Simulation summary

Within GFN1-xTB (tight binding), Cu (Fm-3m) (at 16 GPa) is found to have an average volume per atom of 12.0 Å3/atom. As measured, Cu (Fm-3m) at ambient pressure has a volume of 11.81 Å³/atom (diffraction).

Within PBE, trigonal Au<sub>2</sub>SnIn (No. 156) (remark: doubtful: it includes the strain energy of another functional's geometry) is found to have a formation energy from the elements of 0.00 eV per atom.

2H-SiC was studied in HSE06, where its calculated smallest direct gap equals 5.083 eV. Measurements on SiC (3C, F-43m) find a smallest direct gap of 6.0 eV (298 K).

rock-salt SnSe (No. 225) was studied in PBEsol, where its B<sub>0</sub> equals 56 GPa. In experiments on SnSe (GeS-type orthorhombic (Phase I), Pnma), the bulk modulus is 39.8 GPa (powder, 300 K, EOS fit to synchrotron XRD P-V data).

NiCu3 (Pm-3m) was studied in PBEsol, where its average volume per atom equals 11.0 Å3/atom.

Li2O (Fm-3m) (-2% biaxial strain in the (001) plane) was studied in PBEsol (remark: without LO-TO splitting), where its highest phonon wavenumber at q = 0 (without LO–TO splitting) equals 571 1/cm. Experimentally, unstrained Li2O (antifluorite, Fm-3m) has a highest zone-centre phonon of 520 cm⁻¹ (powder, Raman spectroscopy).

Within PET-MAD-S 1.6 (machine-learned potential), fluorite-type CoSi<sub>2</sub> (-1% [110] uniaxial strain) is found to have an average volume per atom of 12.4 Å3/atom. Experimentally, unstrained CoSi2 (Fm-3m) has a volume of 12.87 Å³/atom (diffraction).

tetragonal PdSiGe (No. 119) was studied in r2SCAN, where its c<sub>13</sub> equals 90.40 GPa, its c<sub>33</sub> equals 140.1 GPa, its c<sub>44</sub> equals 1.02 GPa, its ν<sub>VRH</sub> equals 0.469, its longitudinal sound velocity v<sub>l</sub> (polycrystalline) equals 4.199 km s⁻¹ and its isotropic aggregate V<sub>S</sub> equals 1.006 km s⁻¹.

Within PBEsol, hexagonal BaAgAs (No. 194) is found to have a G<sub>VRH</sub> of 32.03 GPa, an E<sub>Hill</sub> of 79.67 GPa, a c<sub>11</sub> of 114.1 GPa, a c<sub>12</sub> of 36.43 GPa, a c<sub>13</sub> of 29.81 GPa and a c<sub>33</sub> of 65.23 GPa.

Within PBEsol, stishovite (SiO<sub>2</sub>) (No. 136) (at a pressure of 5 GPa) is found to have a softest optical mode frequency at q = 0 (negative if unstable) of 210.1 1/cm, a direction-averaged lattice contribution to the thermal conductivity at 300 K of 97.47 W/(m·K), a 300 K lattice thermal conductivity (LTC) transverse to the c axis of 77.75 W/(m·K), a c-axis κ<sub>lat</sub> at 300 K of 136.9 W/(m·K) and an isotropic average of the lattice thermal conductivity tensor at 300 K in the absence of isotopic disorder of 99.92 W/(m·K). In experiments on SiO2 (P42/mnm) at ambient pressure, the thermal conductivity is 80 W/(m K) (single crystal, 295 K, time-domain thermoreflectance).

Within PBEsol, Ga3AlP4 (R3m) (on the lattice of Ga3AlAs4) is found to have a m<sub>h</sub>* (harmonic average over directions) of 0.172 mₑ.

α′-Ag<sub>3</sub>In ((001) plane strained biaxially by -1.5%) was studied in PBEsol+D3(BJ), where its electronic DOS in a window of about ±0.2 eV centered on the Fermi energy equals 0.275 states/eV per atom and its average electron speed at the Fermi level equals 12.24 10⁵ m/s.

Within PBEsol, CuAl3 (I4/mmm) is found to have a Debye characteristic temperature from elastic data of 409.8 K.

Within CHGNet 0.3.0 (machine-learned potential), fluorite-type AuGa<sub>2</sub> (+1.5% [001] uniaxial strain) is found to have an average volume per atom of 20.0 Å3/atom. Experiment gives unstrained AuGa2 (Fm-3m) a volume of 18.57 Å³/atom (diffraction).

tetragonal CsO<sub>2</sub> (No. 139) was studied in PBE+D3, where its electronic DOS in a window of about ±0.2 eV centered on the Fermi energy equals 2.297 states/eV per atom, its average electron speed at the Fermi level equals 0.793 10⁵ m/s, its G<sub>VRH</sub> equals 6.15 GPa, its E<sub>Hill</sub> equals 16.36 GPa, its c<sub>11</sub> equals 25.92 GPa and its c<sub>12</sub> equals 17.83 GPa.

GaAs (at a pressure of 4 GPa) was studied in GFN1-xTB (tight binding), where its average volume per atom equals 22.6 Å3/atom. When GaAs (F-43m) at ambient pressure is measured, the volume is 22.59 Å³/atom (diffraction).

tetragonal YRu<sub>2</sub>Si<sub>2</sub> (No. 139) was studied in PBEsol, where its electronic DOS in a window of about ±0.2 eV centered on the Fermi energy equals 0.510 states/eV per atom, its G<sub>VRH</sub> equals 83.03 GPa, its E<sub>Hill</sub> equals 213.1 GPa, its c<sub>11</sub> equals 275.0 GPa, its c<sub>12</sub> equals 120.2 GPa and its c<sub>13</sub> equals 111.8 GPa.

trigonal CoCuAl<sub>3</sub> (No. 156) was studied in MACE-MPA-0 (machine-learned potential), where its softest optical mode frequency at q = 0 (negative if unstable) equals 164.7 1/cm.

Within PBEsol, trigonal Rb<sub>2</sub>PdC<sub>2</sub> (No. 164) is found to have a c<sub>33</sub> of 252.0 GPa, a c<sub>44</sub> of 4.99 GPa and a ν<sub>VRH</sub> of 0.314.

Within r2SCAN, hexagonal TiMoN<sub>2</sub> (No. 187) is found to have a c<sub>13</sub> of 137.0 GPa, a c<sub>33</sub> of 750.6 GPa, a c<sub>44</sub> of 215.4 GPa, a Drude ħω_p (rms average over x, y and z) of 2.007 eV, an intraband plasma frequency ω<sub>p</sub> (E ∥ ab) of 2.268 eV and a ρ × λ (directional average) of 31.02 10⁻¹⁶ Ω m².

Within PBE, tetragonal Ga<sub>2</sub>AlN<sub>3</sub> (No. 119) is found to have an average volume per atom of 11.7 Å3/atom.

Within PBE, cubic Cs<sub>3</sub>RbF<sub>4</sub> (No. 221) is found to have an average volume per atom of 28.1 Å3/atom.

Within PBE, anatase (TiO<sub>2</sub>) (at a pressure of 2.5 GPa) is found to have a calculated smallest direct gap of 2.441 eV. Experiment gives TiO2 (anatase, I41/amd) at ambient pressure a smallest direct gap of 3.5 eV.

D022 TaAl3 (I4/mmm) was studied in PBEsol, where its density equals 6.971 g cm⁻³, its average distance from each atom to its closest neighbor equals 2.709 Å, its lattice parameter a equals 3.831 Å, its c lattice constant equals 8.502 Å and its ⟨d<sub>NN</sub>⟩ (Ta site, 12-fold coordination) equals 2.810 Å. When it is measured, the density is 6.889 g/cm³ (X-ray) and a = 5.433 Å (D0_22 type, larger face-centred cell).